Within HSE06, K₃Ag₂Au₇Se₆ (No. 12) is found to have a ΔH_f of -0.50 eV/atom.

KAg₂CaTe₄ (No. 107) was studied in r2SCAN, where its density equals 5.69 g cm⁻³, its E_hull (compound itself excluded from the hull) equals 27 meV atom⁻¹, its cohesive energy (E_coh) equals 3.00 eV/atom and its electronic density of states at the Fermi level N(E_F) equals 0.241 per eV per atom.

Within r2SCAN+rVV10, Sn2Ge5Te2I10 (P-3m1) is found to have a volume of 35.1 Å^3/atom.

Within r2SCAN+rVV10, HgAs₂ (No. 98) is found to have a net spin moment of 0.00 μ_B/atom.

TiCoB (Pmma) was studied in r2SCAN, where its volume equals 10.3 Å^3/atom.

Within r2SCAN+rVV10, NaPdBr₃ (No. 148) is found to have a ΔH_f of -0.87 eV/atom.

Within r2SCAN, Re₅Os₃Pd₄ (No. 160) is found to have a volume of 14.6 Å^3/atom.

Within r2SCAN, Li₄Se₃S (No. 31) is found to have a ΔH_f of -1.03 eV/atom.

Within r2SCAN, Th2ZrS6 (P-62m) is found to have a net spin moment of 0.00 μ_B/atom.

Within r2SCAN, magnesium indium telluride (No. 82) is found to have a density of 5.01 g cm⁻³, an E_hull (compound itself excluded from the hull) of -11 meV atom⁻¹ and a cohesive energy (E_coh) of 2.87 eV/atom. Measurements on MgIn2Te4 (β-Cu2HgI4 type, I-42m) find a density of 5.39 g/cm³.

Within r2SCAN, ScVRu₂ (No. 225) is found to have a bulk elastic modulus of 210 GPa.

Within HSE06, Rb₂CuGaI₆ (No. 1) is found to have a calculated direct band gap of 2.35 eV.

Within r2SCAN, K₂ThSe₃ (No. 12) is found to have a density of 4.66 g cm⁻³ and a cohesive energy (E_coh) of 4.41 eV/atom.

Within PBE, TaNiB₂ (No. 62) is found to have a volume of 9.6 Å^3/atom. Experiment gives TaNiB2 (Pnma) a volume of 9.58 Å³/atom (diffraction).

CsSnI3 (Pnma) was studied in PBE, where its volume equals 47.3 Å^3/atom. In experiments on CsSnI3 (Pnma), the volume is 43.59 Å³/atom (300 K, diffraction).

Within r2SCAN+rVV10, K₃Be₂P₂F (No. 139) is found to have a density of 2.29 g cm⁻³ and a cohesive energy (E_coh) of 3.42 eV/atom.

CuPdCr₄S₈ (No. 216) was studied in r2SCAN, where its ΔH_f equals -0.84 eV/atom.

CeRhAl₄Si₂ (No. 123) was studied in PBE, where its maximum on-site magnetic moment equals 0.58 μB, its magnetization equals 0.00 T, its spin polarization ratio at the Fermi energy (absolute value) equals 0.0 % and its ferromagnetic stabilization energy relative to the lowest competing magnetic order equals -6 meV per magnetic atom. Experiment gives it an ordered moment of 1.14 μB (for Ce, at 3.2 K, by neutron diffraction, on a powder).

Within r2SCAN, Ca₂CoNi₃ (No. 194) is found to have a density of 5.62 g cm⁻³, an E_hull (compound itself excluded from the hull) of 80 meV atom⁻¹, a cohesive energy (E_coh) of 3.83 eV/atom and an electronic density of states at the Fermi level N(E_F) of 0.81 per eV per atom.

Within PBE, CsFe₂O₃(OH) (No. 40) is found to have a volume of 16.2 Å^3/atom.

Within r2SCAN, CuFeCl4 (I-4) is found to have a ΔH_f of -0.98 eV/atom.

Within r2SCAN+rVV10, Tl2Ag2ICl3 (Fmm2) is found to have a density of 6.67 g cm⁻³, an E_hull (compound itself excluded from the hull) of 26 meV atom⁻¹ and a cohesive energy (E_coh) of 2.87 eV/atom.

Within PBE, Mo2OsB2 (P4/mbm) is found to have a bulk elastic modulus of 325 GPa.

PdZn (No. 198) (spin-paired calculation) was studied in r2SCAN, where its bulk elastic modulus equals 148 GPa.